| formula | space group | system | measured | functional | remark | result |
|---|---|---|---|---|---|---|
| PbSnO3 | C2/c | S dopant on an O site (site 1 of 3), 1 of 24 replaced | undoped PbSnO3 (Fd-3m): band gap = 2.8 eV (powder, UV-vis diffuse reflectance) | r²SCAN | - | calculated largest gap near E_F 1.470 eV; calculated energy gap between occupied and unoccupied states 1.470 eV |
| RbKLi2Se2 | P4mm | Cl dopant on a Se site (site 2 of 2), 1 of 8 replaced | - | HSE06 | - | calculated largest gap near E_F 2.805 eV; calculated energy gap between occupied and unoccupied states 0.000 eV |
| MgSnPAs | I212121 | - | - | HSE06 | - | calculated largest gap near E_F 1.680 eV; calculated energy gap between occupied and unoccupied states 1.680 eV |
| GaAl3Sb4 | P3m1 | Si dopant on a Ga site, 1 of 4 replaced | - | HSE06 | - | calculated largest gap near E_F 0.503 eV; calculated energy gap between occupied and unoccupied states 0.000 eV |
| Sc4In3N7 | R3 | O substituting for N (site 2 of 3), 1 in 14 | - | HSE06 | - | calculated largest gap near E_F 2.986 eV; calculated energy gap between occupied and unoccupied states 0.000 eV |
| stannite Cu2CdSnS4 | I-42m | Sr substituting for Cd, 1 in 4 | undoped Cu2CdSnS4 (tetragonal, I-42m): band gap = 1.39 eV | HISS | doubtful | calculated largest gap near E_F 1.544 eV |
| MgI2 | P3m1 | - | - | HSE06+D3(BJ) | - | calculated largest gap near E_F 4.403 eV; calculated energy gap between occupied and unoccupied states 4.403 eV |
| La2Ti2SiO9 | C2/m | - | - | rSCAN | - | calculated largest gap near E_F 3.080 eV; calculated energy gap between occupied and unoccupied states 3.080 eV |